DFT results

Formula & Space group & Functional & Remark & Result & experiment \\
\hline
TlReO$_4$ & P2$_1$, #4 & r2SCAN, of the electrons alone, at long wavelengths & - & refractive index n 1.820; birefringence 0.010 & - \\
CuInGeS$_4$ & I$\bar{4}$, #82 & r2SCAN+rVV10 & - & lowest zone-center optical phonon frequency 82 cm-1; ω$_{max}$(Γ) with LO–TO splitting 401 cm-1 & - \\
Cs$_2$LiRhBr$_6$ & P$\bar{3}$m1, #164 & r2SCAN+rVV10 & - & enthalpy of formation -1.45 eV per atom & - \\
Lu2IrH2 & I4/mmm & PBEsol & - & smallest principal value of the phonon-limited resistivity tensor at 300 K 8.25 μΩ cm; electrical resistivity anisotropy ratio (max/min) 1.27; ρ$_{ph}$(77 K) from Ziman's resistivity formula 1.61 μΩ cm; temperature coefficient of resistivity (TCR) due to electron-phonon scattering at 300 K 0.386 % per K; electron momentum relaxation time at 300 K (Drude model) 29.3 fs; Drude plasma frequency ω$_p$ from PBEsol 4.33 eV & - \\
ThPd$_2$Ge$_2$ & P4/nmm, #129 & isotropic Eliashberg theory in r2SCAN & - & isotropic Eliashberg T$_c$ 0.5 K & - \\
KScOsO$_6$ & F$\bar{4}$3m, #216 & r²SCAN & without LO-TO splitting & highest phonon wavenumber at q = 0 (without LO–TO splitting) 913 cm-1 & - \\
LiInTe$_2$ & P3m1, #156 & r2SCAN+rVV10 & without LO-TO splitting & highest phonon wavenumber at q = 0 (without LO–TO splitting) 329 cm-1 & - \\
Tl$_2$ZrSnS$_4$ & C2/c, #15 & HSE06 & - & theoretical energy gap 1.34 eV & - \\
CoRuAl2 & Fm-3m & r²SCAN & - & enthalpy of formation -0.64 eV per atom & - \\
Zn2Mo3O8 & P63mc & r²SCAN & - & mass density 6.36 g/cm^3; decomposition energy (negative if stable) -31 meV atom⁻¹; cohesive energy 5.27 eV per atom & - \\
BaAg$_4$Te$_3$ & Cm, #8 & r2SCAN+rVV10 & - & enthalpy of formation -0.57 eV per atom & - \\
SnCl$_3$F & C222$_1$, #20 & r2SCAN+rVV10 & - & enthalpy of formation -1.56 eV per atom & - \\
Ti$_2$Hg$_2$C & P$\bar{3}$m1, #164 & isotropic Eliashberg theory in PBEsol & - & isotropic Eliashberg T$_c$ 0.0 K & - \\
Cs$_2$CuAuS$_4$ & Amm2, #38 & r²SCAN & - & magnetic moment 0.00 μB/atom & - \\
wolframite InTaO4 & P2/c & HSE06 & - & theoretical smallest direct band-gap energy E$_g$,dir 5.53 eV; mass density 8.25 g/cm^3; decomposition energy (negative if stable) -54 meV atom⁻¹ & - \\
KMgAs & P4/nmm, #129 & r2SCAN+rVV10 & - & average volume per atom 26.4 A^3/atom & - \\
ZnGeP$_2$ & Pmc2$_1$, #26 & r²SCAN & - & average volume per atom 19.9 A^3/atom & ZnGeP2 (I-42d): volume 20.05 Å³/atom (diffraction) \\
Ta$_2$Se$_3$ & P2$_1$/m, #11 & r2SCAN, for the best-conducting or the mean polarisation & - & lowest plasmon energy ħω_p (highest-conductivity or averaged polarization) 22.00 eV & - \\
CsGaO2 & I-42d & r²SCAN & - & enthalpy of formation -1.97 eV per atom & - \\
Tb$_2$Pd$_2$In & P4/mbm, #127 & r²SCAN & - & enthalpy of formation -0.95 eV per atom & - \\
SnBr$_2$ & Pnma, #62 & r2SCAN+rVV10 & - & highest Γ-point phonon frequency without LO–TO splitting 179 cm-1; position of the strongest Raman peak 145 cm-1; absolute Raman efficiency of the dominant line at wavenumbers greater than 50 cm⁻¹ 2351.0 10⁻⁹ per cm and steradian; total Raman scattering efficiency above 50 cm⁻¹ (excluding LO modes) 5903.3 10⁻⁹ per cm and steradian; area of the strongest Raman peak normalized to the total area above 50 cm⁻¹ (LO phonons omitted) 40 % & - \\
MgSbSe$_2$I & C2/m, #12 & r2SCAN+rVV10 & - & static relative permittivity 23.5 & - \\
K$_2$AgNbO$_4$ & Amm2, #38 & r2SCAN+rVV10 & - & enthalpy of formation -2.10 eV per atom & - \\
ZnHfF$_6$ & R$\bar{3}$, #148 & HSE06 & - & theoretical energy gap 8.68 eV & - \\
TiP$_2$S$_7$ & Fdd2, #43 & a learned potential, at 300 K with vibrations, on a structure that the potential relaxed and DFT didn't & - & volume at 300 K from a machine-learned potential including vibrational effects 24.71 A^3/atom & - \\
MnIr$_4$ & I4/m, #87 & r²SCAN & - & average volume per atom 14.0 A^3/atom & - \\
L10 PtZn & - & r²SCAN & - & bulk resistivity at room temperature 3.1 μΩ cm & - \\
S$_3$Cl$_2$ & C2, #5 & r2SCAN+rVV10 & - & V$_{zz}$(Cl) 37.56 10²¹ V/m²; Cl quadrupolar asymmetry parameter η$_Q$ 0.11; ν$_{NQR}$(³⁵Cl) 37.18 MHz; C$_Q$(³⁵Cl) 74.21 MHz & - \\
NaLiWO$_4$ & Cmcm, #63 & r²SCAN & without LO-TO splitting & highest phonon wavenumber at q = 0 (without LO–TO splitting) 962 cm-1 & - \\
rhombohedral InSe & - & r2SCAN+rVV10 with independent particles and r2SCAN+rVV10's gap, where absorption reaches 1 per μm & - & photon energy at which the absorption coefficient reaches 1 μm⁻¹ 1.03 eV & - \\
BN & F$\bar{4}$3m, #216 & r²SCAN & - & static relative permittivity 6.9 & static permittivity 7.1 (zincblende) \\
CuMg2I5 & Cmcm & r2SCAN+rVV10 & or more & hole effective mass in the heaviest direction 50 mₑ & - \\